{"formula": "potassium oxide (K2O)", "sg": "#62", "xc": "MN15-L", "calculated band-gap energy [eV]": 2.56}
{"formula": "CSc2SiTi", "sg": "#123", "xc": "LDA", "calculated band-gap energy [eV]": 0.00}
{"formula": "Ru3Zr5", "sg": "#123", "case": "fixed Ti5Ru3 cell", "xc": "HSE06", "calculated band-gap energy [eV]": 0.00}
{"formula": "Al2BGaP4", "sg": "#156", "case": "+1.5% (0001) biaxial strain", "xc": "LDA", "calculated band-gap energy [eV]": 0.64}
{"formula": "CaS3", "sg": "Aea2", "case": "-2.25% biaxial strain in the (001) plane", "xc": "HSE06", "calculated band-gap energy [eV]": 1.97}
{"formula": "Ca2Ta2O7", "sg": "C2/m", "xc": "HSE03+SOC", "calculated band-gap energy [eV]": 5.99}
{"formula": "L12 Pt3Zr", "sg": "#221", "case": "-1.5% (001) biaxial strain", "xc": "r2SCAN", "calculated band-gap energy [eV]": 0.00}
{"formula": "AlB3P2As2", "sg": "P3m1", "case": "+1% biaxial strain in the (0001) plane", "xc": "revTPSS", "calculated band-gap energy [eV]": 0.00}
{"formula": "In4Pt", "sg": "#221", "xc": "HSE06", "calculated band-gap energy [eV]": 0.00}
{"formula": "BiCl6CsCu2", "sg": "#148", "case": "-1% uniaxial strain parallel to [0001]", "xc": "HSE06", "calculated band-gap energy [eV]": 3.47}
{"formula": "α-calcium fluoride", "xc": "PBEsol", "calculated band-gap energy [eV]": 7.20, "measured": "band gap 12.0 eV (fluorite)"}
{"formula": "Nb10PbSn", "sg": "#12", "case": "-2.25% uniaxial strain parallel to [100]", "xc": "LDA", "calculated band-gap energy [eV]": 0.00}
{"formula": "AlGa3O4F4", "sg": "P3m1", "xc": "LDA", "calculated band-gap energy [eV]": 2.69}
{"formula": "Ag2CdS2Se2Sn", "sg": "#42", "xc": "r²SCANh", "calculated band-gap energy [eV]": 0.88}
{"formula": "S3Se2Sn4Sr", "sg": "#44", "xc": "HISS+SOC", "calculated band-gap energy [eV]": 0.53}
{"formula": "CsBiSTe", "sg": "R3m", "xc": "vdW-DF3-opt2", "calculated band-gap energy [eV]": 1.32}
{"formula": "CaGa2Si2", "sg": "#164", "case": "fixed LaGa2Si2 cell", "xc": "HSE06", "calculated band-gap energy [eV]": 0.00}
{"formula": "KLuSe2", "sg": "P-3m1", "xc": "r²SCAN+D3(BJ)", "calculated band-gap energy [eV]": 2.40}
{"formula": "SnGe2Si", "sg": "Pmm2", "xc": "r2SCAN", "calculated band-gap energy [eV]": 0.00}
{"formula": "CoC2N2S2", "sg": "C2/m", "case": "at 2 GPa", "xc": "HSE06", "calculated band-gap energy [eV]": 2.61, "measured": "CoC2N2S2 (C2/m) at ambient pressure: band gap 3.2 eV (powder, diffuse reflectance)"}
{"formula": "ordered Sr1.5Ca0.5HgGe", "sg": "#115", "xc": "SCAN", "calculated band-gap energy [eV]": 0.00}
{"formula": "RbInMo2O8", "sg": "P-3m1", "xc": "rev-vdW-DF2+U", "calculated band-gap energy [eV]": 4.41}
{"formula": "Cu4Lu4O4SSe3", "sg": "#99", "case": "fixed La4Cu4O4SSe3 cell", "xc": "r2SCAN", "calculated band-gap energy [eV]": 0.82}
{"formula": "AlLaS6Sb2", "sg": "#160", "xc": "DD-r²SCANH", "calculated band-gap energy [eV]": 1.60}